Crystal	Symmetry	Functional	Volume [Å³ per atom]	experimental value
MoGe2	P6222	MACE-MPA-0 (machine-learned potential)	15.4	MoGe2 (Pnma): volume 15.65 Å³/atom (diffraction)
Y2SiSe	P4/mmm, no. 123	HSEsol	23.7	-
zircon-type VScO4	-	PET-OMAD-S+D3(BJ) (machine-learned potential)	11.4	volume 11.72 Å³/atom (diffraction)
In2GaAlAs4	R3m	r²SCAN	25.6	-
BiF3	Cmcm, no. 63	MACE-MPA-0+D3(BJ) (machine-learned potential)	13.7	BiF3 (Fm-3m): volume 12.09 Å³/atom (295 K, diffraction)
In5AgLa	P4/mmm, no. 123	TM	24.9	-
BaPb3Sb2O	I4mm	r2SCAN0+SOC	29.9	-
MoKCs2F6	Fm-3m, no. 225	r2SCAN+D3(BJ)-ATM	19.2	-
NbSi4GeC4	Cm, no. 8	GFN1-xTB (tight binding)	13.5	-
Ga2Mg2S5	P-3m1, no. 164	rVV10	20.6	-
PtLi2S2	Cmc2_1, no. 36	r2SCAN+SOC	16.5	-
Ga7N3Sb3As	P1, no. 1	r²SCAN	18.9	-
Ir3RuSr8	Pm-3m, no. 221	MACE-MPA-0 (machine-learned potential)	33.1	-
AuAgCa2O4	C2/m, no. 12	PBEsol	13.5	-
TaRu2Ge	Fm-3m	r2SCAN+SOC	14.6	-
Mg6CdZn2W3	Fmmm, no. 69	HSE12	17.2	-